Simulation summary

formula	symmetry	system	theory	result	expt.
CaNiGe2O6	C2/c, no. 15	-	r²SCAN+U	bulk modulus B_0 114 GPa	-
Zn3BeTe4	P-43m	-	r²SCAN+rVV10	r2SCAN-BTE κ_l ∥ a at 300 K 16.42 W m⁻¹ K⁻¹; κ_L along b at 300 K (r2SCAN, phonon BTE) 16.42 W m⁻¹ K⁻¹; lattice contribution to the c-axis thermal conductivity at 300 K from Boltzmann transport theory at the r2SCAN level 16.42 W m⁻¹ K⁻¹; MFP below which phonons contribute 50% of κ_lat at 300 K (r²SCAN, BTE) 285.4 nm; direction-averaged phonon thermal conductivity of the isotopically pure crystal at 300 K from the Boltzmann transport equation with r2SCAN 17.26 W m⁻¹ K⁻¹; 4ph scattering rate Γ_4ph normalised by the total rate for heat-carrying modes at 300 K (BTE with r2SCAN force constants) 15.7 %	-
Al2HfO5	Cmcm, no. 63	-	PBE0	magnetization M 0.00 μB per atom	-
Sr2MnSbO6	I4/m	-	Boltzmann equation in r²SCAN	proportion of κ_L due to wave-like phonon tunnelling at 300 K (Boltzmann equation, r2SCAN) 9.06 %; r2SCAN average phonon linewidth-to-frequency ratio at 300 K 2.9 %	-
MnPt	P4/mmm	-	r²SCAN	G 95 GPa; Young's modulus 243 GPa	-
Zn3In2Te6	R3, no. 146	-	TASK	computed smallest vertical gap minus fundamental gap at the TASK level 0.00 eV	-
SrZn2O3	Immm, no. 71	-	r²SCAN	average volume per atom 12.3 Å^3/atom	-
Pt3Se2	R32	-	r²SCAN	E_f -0.10 eV per atom	-
Ir5In2Sn5	I4mm, no. 107	-	r²SCAN	G 64 GPa; Young's modulus 169 GPa	-
barium metaniobate (BaNb2O6)	Pbam, no. 55	-	r²SCAN	G 55 GPa; Young's modulus 144 GPa	-
BaGa2B2O7	Cmcm, no. 63	-	harmonic phonons in HSE06 (as a correction to r²SCAN's)	one-dimensional root-mean-square displacement of oxygen at 298 K (HSE06) 0.100 Å; HSE06 oxygen phonon band center 504 cm-1	-
Cd2SnSiP4	I-4, no. 82	-	r²SCAN	bulk modulus B_0 73 GPa	-
Pd5Al6	P-3m1	(01-12) surface	r²SCAN	work function φ 4.50 eV	-
Bi5Se5S2	C2/m, no. 12	(20-3) slab	r²SCAN+rVV10	work function φ 4.52 eV	-
Mn3AlC	Pm-3m, no. 221	j: 0.55, double counting: fixed, bands: r2scan, kelvin: 600	r²SCAN+DMFT at 600 K with J = 0.55 eV and a fixed double counting, paramagnetic, with an assumed rate for phonons	paramagnetic ρ_DMFT(600 K) 124 μΩ cm	-
nickel orthotitanate (Ni2TiO4)	Fd-3m, no. 227	-	r²SCAN with the gap of HSE06, with independent particles	extinction coefficient k of the film at 248 nm 0.16; 248 nm refractive index (RI) of the film 2.72	-
Ba2Pd7	R-3m	-	r²SCAN	magnetization M 0.00 μB per atom	-
OsAl3	P6_3/mmc, no. 194	-	r²SCAN	bulk modulus B_0 165 GPa	-
BaLuCuFeO5	P4mm, no. 99	-	r²SCAN	G 65 GPa; Young's modulus 165 GPa	-
Mg2OsH6	Fm-3m, no. 225	-	r²SCAN	average volume per atom 8.2 Å^3/atom	-
Ba2N	R-3m	-	GGA-PBEsol	ρ_ph(300 K) along the most conductive axis 81.53 μΩ cm; ratio of the resistivity along the least conductive direction to that along the most conductive 6.15; Ziman resistivity ρ_e-ph at T = 77 K 16.90 μΩ cm; relative temperature coefficient of the electron-phonon resistivity, d(ln ρ)/dT, at 300 K 0.370 % per K; electron mean free time in the Drude model at 300 K 8.6 fs; ħω_p (PBEsol) 2.24 eV	-
Fe2Si	P-3m1	j: 1.3, double counting: fixed, bands: r2scan, kelvin: 600	r²SCAN+DMFT at 600 K with J = 1.3 eV and a fixed double counting	resistivity change with the assumed scattering rate scaled by 0.1 4 %; DMFT power factor in the paramagnetic state at 600 K 0.4 μW/(cm K²); electronic contribution to the thermal conductivity of the paramagnetic phase at 600 K (DMFT) 6.0 W m⁻¹ K⁻¹	-
LiCd2InSe4	Cm, no. 8	-	r²SCAN	bulk modulus B_0 41 GPa	-
Cs2AgCd	R3m, no. 160	-	vdW-DF3-opt2	magnetization M 0.00 μB per atom	-
Cs2CuNbTe4	Fddd, no. 70	-	r²SCAN+rVV10	E_f -0.82 eV per atom	-
Si2(CN2)N2	Aea2, no. 41	temperature: 300	self-consistent phonons (a learned potential corrected by r²SCAN+rVV10, on DFT's structure as the potential relaxed it when warm)	static ω_min in the supercell (SCPH, r2SCAN-corrected ML potential, T = 300 K) -42 cm-1; static frequency of the softest cell-doubling mode at 300 K (SCPH, r2SCAN-corrected potential) -42 cm-1; static frequency of the lowest Γ-point optical phonon at 300 K from SCPH with an r2SCAN-corrected potential 96 cm-1; static frequency of the softest zone-centre optic mode, when that mode is polar, from SCPH at 300 K using an r²SCAN-corrected interatomic potential 96 cm-1; degree of anharmonicity at 300 K with zero-point vibrations included (SCPH, ML potential corrected to r2SCAN) 0.24; SCPH atomic volume at 300 K using an r2SCAN-corrected potential 13.14 Å^3/atom	-
InGaS3	P6_1, no. 169	carriers: holes	HSE06 without spin-orbit coupling, at 300 K	hole density-of-states effective mass (HSE06, no SOC) 6.91 m_0	-
Rb2Ag2Zn	R-3m, no. 166	-	r²SCAN	average volume per atom 40.6 Å^3/atom	-
Cs2Mo3O10	C2/c, no. 15	-	r²SCAN	bulk modulus B_0 21 GPa	-
Sm2(CN2)3	C2/m, no. 12	-	r²SCAN	r2SCAN-BTE κ_l ∥ a at 300 K 5.75 W m⁻¹ K⁻¹; κ_L along b at 300 K (r2SCAN, phonon BTE) 7.04 W m⁻¹ K⁻¹; lattice contribution to the c-axis thermal conductivity at 300 K from Boltzmann transport theory at the r2SCAN level 11.11 W m⁻¹ K⁻¹; MFP below which phonons contribute 50% of κ_lat at 300 K (r²SCAN, BTE) 39.4 nm; direction-averaged phonon thermal conductivity of the isotopically pure crystal at 300 K from the Boltzmann transport equation with r2SCAN 8.18 W m⁻¹ K⁻¹; 4ph scattering rate Γ_4ph normalised by the total rate for heat-carrying modes at 300 K (BTE with r2SCAN force constants) 12.3 %	-
α-lithium aluminum oxide	R-3m, no. 166	-	HSE	average volume per atom 8.0 Å^3/atom	LiAlO2 (P41212): volume = 10.43 Å³/atom (345 K, diffraction)
ScTa2C3	Immm, no. 71	-	r²SCAN, intrinsic part, bands filled at 300 K	σ_SH (r2SCAN, spin ∥ spin current) 60 ħ/e S/cm; spin Hall conductivity (r2SCAN) -209 ħ/e S/cm	-